DFT results

| Crystal | Symmetry | System | Functional | Remark | Result | measured |
|---|---|---|---|---|---|---|
| Zr2AuNiCu2In2 | P-4m2 | - | HISS | - | calculated band gap 0.00 eV | - |
| Bi2O3 | P-421c | - | PET-OMat-S+D3(BJ) (machine-learned potential) | - | volume 16.9 Å³ per atom | volume = 16.91 Å³/atom (diffraction) |
| NiAg8 | I4/mmm | sheared by +2.25% between the [001] and [100] axes | r²SCAN | - | mean distance to the nearest neighbour 2.797 Å; shortest distance from Ni to its first shell of neighbours 2.787 Å; longest distance from Ni to its first shell of neighbours 2.833 Å | - |
| HgZnO2 | R-3m | - | r²SCAN | - | volume 13.5 Å³ per atom | - |
| MgLaAu2Zn2 | C2/m | - | r²SCAN+SOC | - | density of states within about 0.2 eV of the Fermi level 0.557 states/eV per atom | - |
| Mo5Co | Cmmm | - | PBEsol | - | density of states within about 0.2 eV of the Fermi level 1.030 states/eV per atom; spin polarisation near the Fermi level -11.22 %; largest spin moment on one atom 1.339 μB | - |
| cadmium telluride | Pm-3m | - | OFR2 | - | density of states within about 0.2 eV of the Fermi level 0.771 states/eV per atom; mean Fermi velocity 7.097 10⁵ m/s | - |
| Pb2BiI | R-3m | - | PBEsol | without LO-TO splitting | top optical phonon 84 cm⁻¹ | - |
| Sc4As2Se3 | C2/m | +3% [010] uniaxial strain | PBEsol | - | volume 22.4 Å³ per atom | - |
| MnCo3Ga2 | P-3m1 | +1.2% [1-100] uniaxial strain | MACE-MPA-0 (machine-learned potential) | - | energy relative to the unstrained cell 1.210 meV/atom; uniaxial stress, positive in tension 2.656 GPa | - |
| La3Ag3Sb4 | I-43d | - | PBEsol | - | hole mass (harmonic mean over directions) 0.502 m_e | - |
| Mg8Pt4Pd2ZnAu | P2/m | - | PET-MAD-S 1.6 (machine-learned potential) | - | lowest optical phonon at the zone centre (negative if imaginary) 55.10 cm⁻¹ | - |
| In2AlBAs4 | Amm2 | using the In2AlBP4 cell parameters | HSE06 | - | calculated smallest direct gap 0.557 eV; median energy of the optical transitions 4.950 eV | - |
| LiAuBi2Se4 | P2/m | - | PBEsol | - | calculated band gap 0.00 eV | - |
| NiAs-type MgS | P63/mmc | - | LDA | - | energy relative to the zinc blende structure -58.92 meV/atom | - |
| U2CoS5 | C2/c | (001) plane strained biaxially by +4.5% | LDA | - | calculated band gap 0.00 eV | - |